{"compound": "CaCr2S4", "space_group": "Imma", "method": "r²SCAN with spin–orbit coupling", "magnetocrystalline anisotropy K [MJ/m³]": 0.0065, "magnetocrystalline anisotropy (MCA) [meV per magnetic atom]": 0.0028}
{"compound": "Ni0.67Ir0.22Al0.06P0.05 metallic glass", "method": "r²SCAN", "remark": "a learned potential made the glass", "modulus of elasticity in tension [GPa]": 120.848}
{"compound": "Sr3Ge2N2", "space_group": "P21/m", "system": "holes", "method": "HSE06 with spin–orbit coupling", "S at carrier concentration 1e+18 cm⁻³ and T = 600 K [uV/K]": -6, "S at carrier concentration 1e+19 cm⁻³ and T = 600 K [uV/K]": -6}
{"compound": "Ir2CoMo", "space_group": "Cmcm", "method": "r²SCAN with spin–orbit coupling", "orbital magnetic moment of cobalt with spins along the a axis [μB]": 0.043, "orbital magnetic moment of iridium with spins along the a axis [μB]": 0.009, "m_orb(Ir) for M ∥ c [μB]": 0.004}
{"compound": "Cu3IrCa2Ge4", "space_group": "P-4m2", "method": "r²SCAN", "C12 [GPa]": 58.3}
{"compound": "Bi2Eu2RbCs", "space_group": "P4mm", "method": "r²SCAN+U", "paramagnetic Curie temperature θ_p [K]": -20}
{"compound": "AuYCaTe3", "space_group": "P2_1/m", "method": "r²SCAN+rVV10", "V_zz at the Au nucleus [×10²¹ V/m²]": 11.1, "gold electric field gradient (EFG) asymmetry parameter": 0.54, "absolute value of eQV_zz/h at the gold nucleus [MHz]": 146, "max. NQR freq. (Au) [MHz]": 76.7}
{"compound": "kurgantaite SrCaB5O9Cl·H2O", "system": "300 K", "method": "r²SCAN", "wavenumber below which modes carry 50% of the heat in a polycrystal with 100 nm grains [cm^-1]": 146}
{"compound": "weberite-type Ag2Te2O7", "method": "GW (G0W0@HSE06)", "calculated lowest direct bandgap [eV]": 1.46}
{"compound": "I-42d CdSnP2(100)/I-42d MgGeAs2(001) junction, lattice match 3", "method": "r²SCAN+rVV10", "remark": "not checked against measurements", "band offset VBM(CdSnP2) − VBM(MgGeAs2) [eV]": -0.09}
{"compound": "sphalerite zinc selenide", "system": "Ti_Zn", "method": "DD-RSH-CAM", "ZPL energy for hole capture by the 0 charge state [eV]": 1.61, "luminescence peak if a centre of charge 0 captures a hole radiatively [eV]": 1.27}
{"compound": "Mg2FePtO6", "space_group": "R3", "method": "r²SCAN+U", "root mean square atomic displacement (O, ∥ c, 298 K) [Å]": 0.077, "√⟨u_⊥c²⟩ of O at 298 K [Å]": 0.072}
{"compound": "Au2La2Ge3", "space_group": "Cmcm", "method": "r²SCAN", "V_zz at the Au nucleus [×10²¹ V/m²]": -9.11, "gold electric field gradient (EFG) asymmetry parameter": 0.88, "absolute value of eQV_zz/h at the gold nucleus [MHz]": 120, "max. NQR freq. (Au) [MHz]": 67.5}
{"compound": "Nb3TaLi4O12", "space_group": "R3", "system": "Li_Nb, Wyckoff position 3a (0, 0, 0.11)", "method": "r²SCAN with HSE06 band edges", "remark": "further charges may be stable", "(2+/+) defect level above the top of the valence band [eV]": 0.07, "(2+/+) defect level below the bottom of the conduction band [eV]": 4.97}
{"compound": "PtRh2Co", "space_group": "P4/mmm", "method": "r²SCAN with spin–orbit coupling", "m_orb(Co) for M ∥ c [μB]": 0.064, "m_orb(Rh) for M ∥ c [μB]": 0.048, "m_orb(Pt) for M ∥ c [μB]": 0.020, "orbital magnetic moment of rhodium with spins along the a axis [μB]": 0.056, "orbital magnetic moment of platinum with spins along the a axis [μB]": 0.021}
{"compound": "P4_12_12 TeO2(101)/I4/mmm Ba2ZnN2(001) interface", "method": "r²SCAN+rVV10", "interface dipole potential step ΔV [eV]": 3.17}
{"compound": "GeSiS3", "space_group": "P21/c", "system": "electrons", "method": "r²SCAN with spin–orbit coupling", "S at carrier concentration 1e+21 cm⁻³ and T = 300 K [uV/K]": -19}
{"compound": "Pb3Cs2", "space_group": "C2/c", "method": "r²SCAN shifted to the HSE06 gap", "long-wavelength refractive index": 5.14}
{"compound": "platinum disulfide (PtS2)", "space_group": "R-3m", "system": "N_S", "method": "HSE", "(0/−) defect level above the top of the valence band [eV]": 1.60, "(0/−) defect level below the bottom of the conduction band [eV]": 0.47}
{"compound": "ErBi2O4I", "space_group": "P4/mmm", "method": "r²SCAN", "Frohlich coupling strength for holes": 2.92, "stabilisation energy of the hole polaron [meV]": 120, "m_pol (holes) [mₑ]": 2.2}
{"compound": "Rh2Ni5Fe4", "space_group": "P-1", "method": "r²SCAN with spin–orbit coupling", "μ_orb of Rh (spins ∥ [−0.53 1 −0.48]) [μB]": 0.052, "μ_orb of Rh (spins ∥ [1 0.53 0.08]) [μB]": 0.046}
{"compound": "In2S3", "space_group": "Cmc21", "method": "r²SCAN with spin–orbit coupling", "undoped Seebeck coefficient at 900 K [uV/K]": -609}
{"compound": "potassium hexafluoroaurate (KAuF6)", "space_group": "R-3m", "method": "r²SCAN", "absolute value of eQV_zz/h at the gold nucleus [MHz]": 7.78, "max. NQR freq. (Au) [MHz]": 3.89}
{"compound": "I41md NbP(001) on P-1 HfZrO4(001) [baddeleyite (001)]", "method": "r²SCAN+rVV10", "remark": "this method failed a lab check: work of separation", "W_sep [J/m^2]": 1.26}
{"compound": "R32 Ni3S2(10-11) deposited on P-62m CaAgP(10-10)", "method": "r²SCAN+rVV10 with HSE06 band edges", "remark": "this method failed a lab check: a barrier's change between two metals on one substrate", "Schottky barrier Φ_n [eV]": 0.30, "Schottky barrier Φ_p [eV]": -0.16}
{"compound": "MnPbCs2Cl6", "space_group": "Fm-3m", "method": "r²SCAN with spin–orbit coupling", "magnetocrystalline anisotropy K [MJ/m³]": -0.012, "magnetocrystalline anisotropy (MCA) [meV per magnetic atom]": -0.023}
{"compound": "Ca2MgPuO6", "space_group": "P21/c", "method": "r²SCAN+U", "calculated band gap with SOC [eV]": 1.94}
{"compound": "AuCoV6", "space_group": "Pm-3", "system": "197Au Mössbauer spectrum", "method": "r²SCAN", "quadrupole splitting ΔE_Q of Au [mm/s]": 0.00, "V_zz at the Au nucleus [×10²¹ V/m²]": -0.031, "gold electric field gradient (EFG) asymmetry parameter": 0.00}
{"compound": "a-Se0.73Sb0.27", "method": "r²SCAN+rVV10", "electronic dielectric constant": 9.35, "ε(0)": 17.0}
{"compound": "TaTiSbO6", "space_group": "P-1", "method": "r²SCAN", "m_pol (holes) [mₑ]": 3.3}
{"compound": "Al6PtY", "space_group": "P4/mmm", "method": "r²SCAN", "V_zz at the Pt nucleus [×10²¹ V/m²]": 10.4, "platinum electric field gradient (EFG) asymmetry parameter": 0.00}
{"compound": "palmierite-type barium orthovanadate", "system": "geometry: r2SCAN", "method": "evGW0", "calculated lowest direct bandgap [eV]": 6.65, "measured": "band gap 3.8 eV (powder, diffuse reflectance)"}